Simulation summary

1. Ag2 W3 [Fmmm, orthorhombic]: PET-MAD-S 1.6 (machine-learned potential) volume 16.4 Å³/atom
2. Mo1 N5 Zr4 [R-3m, rhombohedral]: DFT (PBE) volume 11.7 Å³/atom
3. Al1 Ta1 [P4/mmm, tetragonal], uniaxial [001] strain of +2%: PET-OMat-S (machine-learned potential) volume 16.9 Å³/atom
4. Pb2ZnS3 [P-3m1]: DFT (PBE) volume 23.2 Å³/atom
5. Bi3 Ga2 In1 [I-4m2, tetragonal], +3% (001) biaxial strain: DFT (PBE) volume 36.6 Å³/atom
6. MgZn6O7 [C2/m]: DFT (PBE) volume 10.1 Å³/atom
7. cubic silver tantalate: DFT (PBE) volume 12.8 Å³/atom; vs experiment: AgTaO3 (R3c): volume = 12.10 Å³/atom (diffraction)
8. Hf2 O9 Sn1 Sr3 [P4/mmm, tetragonal]: DFT (PBE) volume 14.1 Å³/atom
9. Ge1 O4 Si1 [Cmmm, orthorhombic]: TPSS volume 8.8 Å³/atom
10. Au1 In1 Ni1 [P63/mmc, hexagonal]: SevenNet-0 (machine-learned potential) volume 16.5 Å³/atom
11. Al1 In2 N4 Y1 [I4/mmm, tetragonal], under 2 GPa: DFT (r2SCAN) volume 12.1 Å³/atom
12. Ag1 W3 [Cmmm, orthorhombic], under 1.5 GPa: EAM (force field) volume 16.5 Å³/atom
13. Au3 Rb1 Se2 [P-3m1, trigonal], uniaxial [0001] strain of +1.5%: WC volume 28.1 Å³/atom; vs experiment: unstrained Au3 Rb1 Se2 (P-3m1): volume = 28.17 Å³/atom (diffraction)
14. α-trigermanium tetranitride, -0.8% (0001) biaxial strain: DFT (PBEsol) volume 12.3 Å³/atom
15. C4 Ta2 W1 Zr1 [Cmmm, orthorhombic], +1% (010) biaxial strain: WC volume 11.4 Å³/atom
16. Nb1 O10 Ta3 [Amm2, orthorhombic], -2.4% (001) biaxial strain: DFT (PBEsol) volume 16.7 Å³/atom